{"compound": "Sc4AlN5", "space_group": "R-3m", "system": "(0001) in-plane biaxial strain of -1%", "method": "DFT-LDA", "remark": "doubtful: the gap is so narrow that the bands may be crossed or inverted", "computed bandgap [eV]": 0.0}
{"compound": "HfSiC2", "space_group": "P3m1", "method": "DFT (PBEsol)", "computed bandgap [eV]": 1.0}
{"compound": "Fe3Ni5Zn2", "space_group": "P4/mmm", "system": "+0.75% biaxial strain in the (001) plane", "method": "DFT (PBE)", "computed bandgap [eV]": 0.0}
{"compound": "CuNa2ClBr2", "space_group": "P3m1", "method": "GW (G₀W₀@PBE)", "computed bandgap [eV]": 3.0}
{"compound": "AlB3N4", "space_group": "Pmm2", "system": "at p = 3 GPa", "method": "GFN1-xTB (tight binding)", "computed bandgap [eV]": 0.5}
{"compound": "Al2GaScN4", "space_group": "P3m1", "method": "PBEsol0", "computed bandgap [eV]": 4.8}
{"compound": "MoW3GeSi7", "space_group": "Imm2", "system": "(001) in-plane biaxial strain of +1.2%", "method": "DFT (PBEsol)", "computed bandgap [eV]": 0.0}
{"compound": "Sn3HfO8", "space_group": "Pmm2", "method": "HSE06@PBE", "computed bandgap [eV]": 2.9}
{"compound": "SnSi6C7", "space_group": "R3m", "system": "(0001) in-plane biaxial strain of -1%", "method": "SCAN", "computed bandgap [eV]": 0.8}
{"compound": "clausthalite (PbSe)", "experiment": "band gap = 0.26 eV (rocksalt, direct)", "method": "GW (G₀W₀@PBE)", "computed bandgap [eV]": 0.6}
{"compound": "NiPtSi2", "space_group": "Pmc21", "system": "shear strain of +4.5% between the [100] and [010] directions", "method": "DFT (PBEsol)", "computed bandgap [eV]": 0.0}
{"compound": "BaSr3F8", "space_group": "C2/m", "method": "HSE06@PBE", "computed bandgap [eV]": 8.9}
{"compound": "In5P4Sb", "space_group": "I-4m2", "system": "+2% [100] uniaxial strain", "method": "SCAN", "computed bandgap [eV]": 0.2}
{"compound": "GaAl3O6", "space_group": "R3", "system": "+1% uniaxial strain along [11-20]", "experiment": "GaAl3O6 (alloy, R-3c): band gap = 7.88 eV (film, XPS energy-loss onset)", "method": "HSE06@PBE", "computed bandgap [eV]": 6.5}
{"compound": "matlockite-type BaFI", "method": "DFT-LDA", "computed bandgap [eV]": 3.9}
{"compound": "δ3-MoN", "system": "biaxially strained by +1.6% in the (0001) plane, cell otherwise fixed", "experiment": "unstrained MoN (hexagonal, ordered, P63mc): band gap = 0 eV (a metal, no gap)", "method": "DFT (r2SCAN)", "computed bandgap [eV]": 0.0}